First-principles data

Compound, Symmetry, Case, Method, Remark, Ionization energy [eV], lab value
In3PAs2, Imm2, "(010) surface plane, 19.0 Å thin film", LDA, -, 5.06, -
InGaS3, R32, "(10-10) surface, 5.5 Å film", PBEsol, -, 6.37, -
Ge2Sn, P-3m1, "(11-20) surface plane, hydrogen-terminated film, 4.3 Å thick", PBE, -, 4.94, -
Al3P2As, Imm2, "(100) surface plane, 5.9 Å thin film", PBEsol, -, 5.51, -
SnGeSi4, Imm2, "(010) surface plane, hydrogen-terminated film, 18.0 Å thick", HSE06@PBE, -, 4.38, -
Ta2O5, Pmmn, "(010) surface plane, 13.1 Å thin film", PBE, -, 5.61, -
BaCa2Sb2, P-3m1, "(11-20) surface plane, 10.2 Å thin film", LDA, -, 3.96, -
monoclinic NaOH, -, "(010) surface plane, 8.4 Å thin film", PBE+D3, -, 4.05, -
In2GaAl2P5, R3m, "(11-20) surface, 4.0 Å film", HSE06+D3(BJ), -, 6.18, -
B2NP, R3m, "(11-20) surface plane, 7.2 Å thin film", HSE06, -, 5.46, -
LiAlPI, R3m, "(11-20) surface plane, 6.3 Å thin film", r²SCAN+D3(BJ), "doubtful: the cells may differ in a second way, such as a distortion that only some of them made, so their differences needn't come from the stated change", 5.03, -
Sc2GaAl3N6, C2/m, "(100) surface plane, 13.6 Å thin film", PBE, -, 3.75, -
ZrSiC2, R3m, "(11-20) surface plane, 8.2 Å thin film", PBE+rVV10L, -, 3.77, -
MgZnO2, R3m, "(11-20) surface plane, 4.9 Å thin film", PBEsol, -, 5.50, -
In2TeSe, R3m, "sheet, 3 layers", r²SCAN+D3(BJ), doubtful, 5.23, -
In4O3Te3, Cm, "(010) surface, 6.3 Å film", PBEsol, -, 5.49, -
Sb2STe2, C2/m, "(010) surface plane, 4.1 Å thin film", PBE, "doubtful: the cells may differ in a second way, such as a distortion that only some of them made, so their differences needn't come from the stated change", 5.17, -
CaLaAlO4, I4mm, "(100) surface, 9.3 Å film", PBEsol+D3(BJ), -, 4.41, -
cuprite (Cu2O), -, "(111) surface plane, 7.4 Å thin film", vdW-DF2, -, 5.27, "ionisation energy = 5.62 eV (cuprite, simple cubic, (111) face, 300 K, photoemission with 6 eV laser light)"
orthorhombic NaBF4, -, "(001) surface plane, 6.9 Å thin film", HSE06@PBE, -, 11.10, -
ZnTe, -, "(10-10)-oriented slab, about 11 Å thick, with selenium in place of the outermost tellurium", PBE, -, 5.46, -
SnPtS4, P2/m, "atomically thin sheet, N = 2 layers", PBE+D3(BJ), -, 6.08, -
HfZrO4, Pc, "(010) surface plane, 15.1 Å thin film", SCAN, -, 7.41, -
In2Ga2P3Bi, Cm, "(010) surface, 4.1 Å film", PBEsol, -, 5.07, -
Sb2Te3, R-3m, "atomically thin sheet, N = 3 layers", LDA, -, 4.87, -
Bi3SbTe6, -, "V_{Te}× center (site 5 of 6) in a sheet, simulation box of 20 atoms", optB88-vdW, doubtful, 4.95, -
KF, -, "(110)-oriented slab, about 11 Å thick, with silver in place of the outermost potassium", PBE, -, 6.30, -
LiNbO3-type LiTaO3, -, "(11-20) surface plane, 10.4 Å thin film", WC, -, 6.71, -
Ga3PAs2, P6_3mc, "(10-10) surface plane, 6.8 Å thin film", PBE, -, 4.99, -
4H-SnS2, -, "atomically thin sheet, layer number N = 1", HSE06@PBE, -, 7.31, "SnS2 (P-3m1): ionisation energy = 6.44 eV (single crystal, 300 K, slight surface contamination, possible band bending, XPS)"
Ga2NAs, P3m1, "(11-20) surface plane, 7.3 Å thin film", PBE, -, 4.98, -
SnPt2SSe5, Cm, "atomically thin sheet, N = 2 layers", PBE+D3(BJ), doubtful, 5.51, -